Crystal & Symmetry & Functional & Remark & Volume [Å³ per atom] & measured \\
\hline
AgF2H & R-3m & DFT (PBEsol) & - & 13.8 & - \\
Ru4NiAl5 & C2/m & hybrid DFT (HSE06) & - & 12.9 & - \\
Zr2TaTiO8 & C222 & DFT (r2SCAN) & - & 13.5 & - \\
BAl4PSb2As2 & Pm & MACE-MPA-0 (machine-learned potential) & - & 23.1 & - \\
A-Gd2O3 & - & DFT (PBEsol) & - & 13.9 & Gd2O3 (Ia-3): volume = 15.80 Å³/atom (293 K, diffraction) \\
K2In2IBr5 & P1 & hybrid DFT (HSE06) & - & 38.9 & - \\
Lu3InS2O4 & P1 & DFT (PBEsol) & - & 16.7 & - \\
Ti3Pb & Cmcm & DFT (PBEsol) & - & 17.9 & - \\
Al4InGaSe6 & Cm & PET-OMAD-S+D3(BJ) (machine-learned potential) & - & 23.8 & - \\
Ba2ZnBi2 & Ibam & r²SCAN+D3(BJ) & - & 37.2 & volume = 36.96 Å³/atom (200 K, diffraction) \\
ordered Zr0.5Ti1.5Ge & Fmm2 & DFT (PBEsol) & - & 16.7 & - \\
ZrV2Te6 & C2/m & rVV10 & - & 28.2 & - \\
Sc2CF2 & R-3m & HSE06+D3 & - & 13.3 & - \\
PtPd3Ni4 & I4/mmm & DFT (r2SCAN) & - & 13.0 & - \\
TiV5Sn2O2 & Amm2 & DFT (r2SCAN) & - & 13.9 & - \\
InGaTe3 & P21/c & DFT (PBEsol) & - & 32.9 & - \\
ordered CsK0.5Rb0.5Te0.5Se2.5 & Cm & DFT (r2SCAN) & - & 36.7 & - \\
BaSrCaTaO6 & Cm & DFT (PBEsol) & - & 14.6 & - \\
Mn3FeIr12 & Im-3m & DFT (PBEsol) & - & 13.4 & - \\
LaY4Se5 & R-3m & PET-OMAD-S (machine-learned potential) & - & 23.8 & - \\
MnPd4Pt & C2/m & DFT (r2SCAN) & not the ground state & 15.0 & - \\
Ti4Ni2P3 & Amm2 & DFT (r2SCAN) & - & 13.1 & - \\
ZrIr2Si & Cmcm & DFT (r2SCAN) & - & 15.5 & - \\
HfNb2Pd15Si3 & Cmmm & PET-OMAD-S (machine-learned potential) & - & 15.1 & - \\